First-principles data

| crystal | space group | case | method | result | measured |
|---|---|---|---|---|---|
| potassium hexafluorostannate | P-3m1 | - | PBEsol | lattice constant a 5.880 Å; lattice constant c 4.644 Å; density 3.712 g/cm³; mean distance to the nearest neighbour 2.155 Å; mean distance from K to its 12 nearest neighbours 2.929 Å | - |
| CrVO4-type InPO4 | Cmcm | Hg substituting for In, 1 in 8 | r2SCAN | lattice constant a 5.360 Å; lattice constant b 8.049 Å; lattice constant c 6.859 Å; mean distance from the doped site to its 6 nearest neighbours 2.288 Å; change in volume per atom 1.414 % | - |
| rutile-type iridium oxide | - | point defect C(O), with 12.5% carbon | r2SCAN | lattice constant a 4.532 Å; lattice constant c 3.154 Å; mean distance from the doped site to its 3 nearest neighbours 1.926 Å; change in volume per atom 1.735 % | - |
| CsRbBr2F2 | I4mm | K substituting for Rb, 1 in 5 | HSE06 | lattice constant a 4.202 Å; lattice constant c 20.14 Å; mean distance from the doped site to its 5 nearest neighbours 2.810 Å; change in volume per atom -0.783 % | - |
| HfPd9Sn2 | P4/mmm | point defect Sb(Sn), 1 out of 4 | r2SCAN | lattice constant a 3.997 Å; lattice constant c 12.00 Å; mean distance from the doped site to its 12 nearest neighbours 2.841 Å; change in volume per atom 0.162 % | - |
| ScTlIn2Cl6 | R3 | point defect Zn(Tl), 1 out of 4 | PBEsol | lattice constant a 7.406 Å; lattice constant c 19.15 Å; mean distance from the doped site to its 6 nearest neighbours 2.877 Å; change in volume per atom -0.859 % | - |
| Fr2BeSe2 | Ibam | - | r2SCAN | lattice constant a 7.583 Å; lattice constant b 14.58 Å; lattice constant c 6.327 Å | - |
| YPt4Ga2Al | R-3m | - | r2SCAN | lattice constant a 4.266 Å; lattice constant c 25.70 Å | - |
| ZnInSn | F-43m | - | r2SCAN | lattice constant a 6.614 Å; density 6.862 g/cm³; mean distance to the nearest neighbour 2.864 Å; shortest distance between two atoms 2.864 Å | - |
| HgAlGaSe2Te2 | C2 | - | HSE06 | lattice constant a 8.383 Å; lattice constant b 11.33 Å; lattice constant c 6.002 Å; density 5.685 g/cm³; mean distance to the nearest neighbour 2.521 Å; mean distance from Ga to its 4 nearest neighbours 2.531 Å | - |
| Zr3O | P6_322 | - | r2SCAN | lattice constant a 5.652 Å; lattice constant c 5.195 Å; density 6.694 g/cm³; mean distance to the nearest neighbour 2.273 Å; shortest distance between two atoms 2.273 Å | Zr3O (P6322): a = 5.617, c = 5.185 Å (powder, doped, neutron diffraction) |
| TiFe2Al5 | I4/mmm | Cd substituting for Al (13-fold site), 1 in 20 | r2SCAN | lattice constant a 3.861 Å; lattice constant c 15.35 Å; mean distance from the doped site to its 13 nearest neighbours 2.832 Å; change in volume per atom 1.401 % | - |
| chalcopyrite MgSiP2 | I-42d | Ir substituting for Si, 1 in 10 | r2SCAN | lattice constant a 5.722 Å; lattice constant c 10.18 Å; mean distance from the doped site to its 4 nearest neighbours 2.270 Å; change in volume per atom 0.285 % | - |
| AuCoS2 | P2/c | - | r2SCAN | lattice constant a 6.784 Å; lattice constant b 3.362 Å; lattice constant c 5.880 Å | - |
| Y2Sc4Sn3O2 | I4/mmm | - | r2SCAN | lattice constant a 4.381 Å; lattice constant c 24.21 Å | - |
| InSiS3 | P-31m | point defect Al(Si), 1 out of 6 | r2SCAN+D3(BJ) | lattice constant a 6.233 Å; lattice constant c 6.511 Å; mean distance from the doped site to its 4 nearest neighbours 2.284 Å; change in volume per atom 0.865 % | - |